formula & symmetry & system & functional & vacuum work function [eV] & expt. \\
\hline
Ca1 In4 Pb5(1 5 1) slab & Cmmm, No. 65 & - & r²SCAN & 3.8 & - \\
C3 Cr2 U2(0 0 1) slab & C2/m, No. 12 & - & r²SCAN & 3.5 & - \\
N1 Ti3(11$\bar{2}$6) slab & R$\bar{3}$c, No. 167 & - & r²SCAN & 3.3 & - \\
Ge1 Nb1 Ru2(1 1 0) slab & Fm$\bar{3}$m, No. 225 & - & GGA-PBEsol & 4.4 & - \\
Cu3 Ga1(2 1 1) slab & Pm$\bar{3}$m, No. 221 & - & r²SCAN & 4.6 & - \\
Co4 Fe4 Ga2 Ti1 Zn1(1 1 6) slab & I$\bar{4}$m2, No. 119 & - & r²SCAN & 4.6 & - \\
Ag2 Au3 Pd3(1 1 6) slab & I$\bar{4}$m2, No. 119 & - & r²SCAN & 4.9 & - \\
Ge1 O1 Tm1(10$\bar{1}$3) slab & P$\bar{3}$m1, No. 164 & - & r²SCAN & 3.9 & - \\
Po2 Sb1 Te2(01$\bar{1}$5) slab & R$\bar{3}$m, No. 166 & - & r2SCAN+rVV10 & 4.4 & - \\
La1 Li1 Mg2(1 1 0) slab & Fm$\bar{3}$m, No. 225 & - & r²SCAN & 2.9 & - \\
Ag1 La3(0001) slab & R$\bar{3}$c, No. 167 & - & r2SCAN+rVV10 & 3.1 & - \\
Sn5S6 & C2/m & (110) surface & r2SCAN+rVV10 & 4.6 & - \\
TlCoTe2 & P-3m1 & (01-12) surface & r²SCAN & 4.3 & - \\
B3 N1 Sc3(0 2 1) slab & C2/m, No. 12 & - & GGA-PBEsol & 3.1 & - \\
Ti2Nb3MoC6 & C2/m & (10-1) surface & r²SCAN & 3.7 & - \\
C1 N1 Nb2(10$\bar{1}$4) slab & R$\bar{3}$m, No. 166 & - & r²SCAN & 3.3 & - \\
Mo1 Si1 V2(2 1 0) slab & P4$_2$/mmc, No. 131 & - & r²SCAN & 4.4 & - \\
Nb3 W1(2 1 0) slab & Fm$\bar{3}$m, No. 225 & - & r²SCAN & 4.0 & - \\
B1 Co1 Fe1(0 1 1) slab & Fmmm, No. 69 & - & r²SCAN & 4.4 & - \\
Mo5 Ru1(10$\bar{1}$1) slab & P$\bar{3}$m1, No. 164 & - & r2SCAN+rVV10 & 4.2 & - \\
H1 Mg1 Pt1(1 1 0) slab & P4/mmm, No. 123 & - & r²SCAN & 4.1 & - \\
ordered Cs$_{0.5}$Na$_{3.5}$Br(2 1 5) slab & P4/mmm, No. 123 & - & r2SCAN+rVV10 & 2.2 & - \\
Mg1 Pd1 Sn1(1 0 1) slab & Pnma, No. 62 & - & r²SCAN & 3.8 & - \\
SrIrO3 & Cmcm & (110) surface & r²SCAN & 4.2 & SrIrO3 (orthorhombic perovskite, Pnma): work function 5.3 eV (film, XPS secondary electron cut-off) \\
Cu2AuVSe4 & P-3m1 & (10-10) surface & r²SCAN & 5.7 & - \\
Ge2 Hf3 N10 Sc4(0001) slab & P$\bar{3}$m1, No. 164 & - & r²SCAN & 4.8 & - \\
Co1 Ni2 Si6(1 3 2) slab & Immm, No. 71 & ISPIN = 1 & r²SCAN & 4.9 & - \\
N3 Ti4(0 0 1) slab & C2/m, No. 12 & - & r²SCAN & 3.4 & - \\
Cu4 Sr1 Zn2(1 1 0) slab & Pnma, No. 62 & - & r²SCAN & 3.3 & - \\
AgGaAl2 & R-3m & (01-12) surface & r2SCAN+rVV10 & 4.3 & - \\
Ge1 Li1(1 1 2) slab & P4/mmm, No. 123 & - & r²SCAN & 3.8 & - \\
Li4CaLaInTe2 & P4/nmm & (001) surface & r²SCAN & 2.9 & - \\